| compound | space group | system | functional | atomic volume [Å³/atom] | experiment |
|---|---|---|---|---|---|
| ordered In0.75Ga0.25Se0.5S0.5 | #160 | (0001)-plane biaxial strain: +3% | PBE+D3(BJ) | 27.4 | - |
| ordered Ga0.2Al0.8P | #44 | - | SCAN | 20.4 | - |
| NbW3Se8 | #187 | - | rev-vdW-DF2 | 20.9 | - |
| Pb2SnTiO6 | #123 | pressurized to 6 GPa | PET-MAD-S 1.6 (machine-learned potential) | 12.5 | - |
| SnSi3Ge4 | P3m1 | - | DFT (PBEsol) | 23.0 | - |
| CdHfO3 | #161 | - | DFT (PBEsol) | 12.6 | - |
| ordered SnS1.25Se0.75 | #8 | (001)-plane biaxial strain: -0.8% | DFT (PBEsol) | 24.0 | - |
| ordered Sn0.5Ge0.5 | #164 | - | GFN1-xTB (tight binding) | 28.5 | - |
| HfZrO4 | Pc | - | DFT (PBEsol) | 11.5 | - |
| CsYHgSe3 | #63 | (001)-plane biaxial strain: -1% | DFT-LDA | 28.7 | unstrained CsYHgSe3 (Cmcm): volume 30.65 Å³/atom (153 K, diffraction) |
| 4H-SiC | - | P63mc symmetry prior to optimization | r2SCAN meta-GGA | 10.3 | SiC (27-layer polytype, R3m): volume 10.34 Å³/atom (diffraction) |
| La6ZnInC2 | #123 | - | SevenNet-l3i5 (machine-learned potential) | 28.7 | - |